Calculated properties

| crystal | space group | case | method | remark | WF [eV] | measured |
|---|---|---|---|---|---|---|
| WMoGeSi3 (110) | #99 | 9.1 Å thin film | PW91 | - | 4.20 | - |
| MoPt2-type VPt2 (110) | #71 | 8.9 Å thin film | PW91+SOC | - | 5.17 | - |
| 3R-Nb2CS2 | - | 2D sheet, N = 3 layers | vdW-DF-C09 | - | 5.55 | - |
| 1T-tantalum disulfide | - | 2D sheet, N = 2 layers | DFT (LDA) | - | 5.19 | TaS2 (P-3m1): work function = 5.2 eV |
| V3CN2 (10-10) | #164 | 10.1 Å thin film | DFT-PBE | - | 4.21 | - |
| ordered TaGa0.5Al0.5 (110) | #47 | 7.0 Å thin film | DFT-PBE | - | 4.41 | - |
| MnP-type iridium monosilicide (100) | - | 8.4 Å thin film | DFT-r2SCAN | - | 5.07 | IrSi (Pnma): work function = 5.08 eV (photoemission in UHV) |
| Fe-Co-Ni compound FeCoNi | #156 | (11-20) surface, 10.0 Å thin film | DFT-PBE | - | 4.80 | - |
| yttrium indium nitride YInN2 | #123 | (110) surface, 9.6 Å thin film | DFT-PBE | - | 3.69 | - |
| ordered AlAs0.25Sb0.75 (010) | #8 | 6.4 Å thin film | DFT-PBEsol | doubtful | 5.02 | - |
| HfTiCSi | Pmn21 | (100) surface, 4.6 Å film | DFT-r2SCAN | - | 3.26 | - |
| NiSi2 | Fm-3m | (111) surface, 9.4 Å film | DFT-PBEsol | - | 4.54 | NiSi2 (Fm-3m): work function = 5.03 eV |